formula; space group; functional; result; experiment
Sr3LaMn2O8; Amm2; r2SCAN+U; "d ln M/d ln V 0.37; bulk modulus (K) 141 GPa"; -
Cl2 F4 Mo1 Rb2; C2/m, No. 12; r2SCAN+U; "F 2p orbital occupancy per atom 5.6; occupied F 2p band center relative to the valence band maximum -3.93 eV"; -
Ag2 Ge4 Y3; C2/m, No. 12; r²SCAN; volume 21.2 A^3/atom; -
V3Fe2Ga2; R-3m; r²SCAN; "V 3d orbital occupancy per atom 4.0; normalized first moment of the occupied V 3d projected density of states about EF -1.92 eV; Fe 3d orbital occupancy per atom 6.9; normalized first moment of the occupied Fe 3d projected density of states about EF -2.50 eV; Ga 4s orbital occupancy per atom 1.2; normalized first moment of the occupied Ga 4s projected density of states about EF -7.73 eV"; -
Ge1 S2 Se1 Y4; P2/m, No. 10; r²SCAN; "modulus of rigidity 54.5 GPa; modulus of elasticity 134 GPa; Poisson's ratio 0.23; D_calc 5.15 g/cm3; bulk modulus (K) 83.6 GPa; universal anisotropy 0.74"; -
Cu6Zn3As4S12; R3; r2SCAN shifted to the HSE06 gap; "calculated blueshift of the absorption onset from the bandgap 0.12 eV; photon energy at which the direct absorption coefficient reaches 10 μm⁻¹ 2.04 eV; coefficient of direct absorption for 589 nm light 11 per μm; ideal solar conversion efficiency of a 0.5 micron thick PV cell without phonon-assisted absorption 25.3 %"; -
As2 Ga1 Ni7; I4/mmm, No. 139; r²SCAN; calculated energy gap 0.00 eV; -
B8 Ca2 H2 O15; P-1, No. 2; r²SCAN; volume 9.8 A^3/atom; volume 9.79 Å³/atom (diffraction)
La2 Ni1 Rh1; P2₁/m, No. 11; r²SCAN; "unscreened intraband plasma energy 4.30 eV; lowest principal unscreened plasma frequency 3.48 eV; lowest plasmon energy 10.53 eV; solar absorptance of an opaque sample 42 %; daylight transmittance of a 10 nm film 20 %; hyperbolic bandwidth 0.00 eV"; -
F6 Fr1 Ta1; R-3, No. 148; r²SCAN; "shortest Ta–F distance 1.91 Å; shortest Fr–F distance 3.19 Å"; -
Sc6P2OS3; C2/m; r²SCAN; "imaginary part of the dielectric constant due to interband transitions at 0.5 eV 76; imaginary part of the dielectric constant due to interband transitions at 0.75 eV 25; imaginary part of the dielectric constant due to interband transitions at 1 eV 15; imaginary part of the dielectric constant due to interband transitions at 1.25 eV 9.6; imaginary part of the dielectric constant due to interband transitions at 1.5 eV 6.0; imaginary part of the dielectric constant due to interband transitions at 2 eV 3.4"; -
Al1 Rh1 Ru1 Sc1; F-43m, No. 216; r²SCAN; "imaginary part of the dielectric constant due to interband transitions at 0.5 eV 33; imaginary part of the dielectric constant due to interband transitions at 0.75 eV 23; imaginary part of the dielectric constant due to interband transitions at 1 eV 16; imaginary part of the dielectric constant due to interband transitions at 1.25 eV 8.7; imaginary part of the dielectric constant due to interband transitions at 1.5 eV 12; imaginary part of the dielectric constant due to interband transitions at 2 eV 16"; -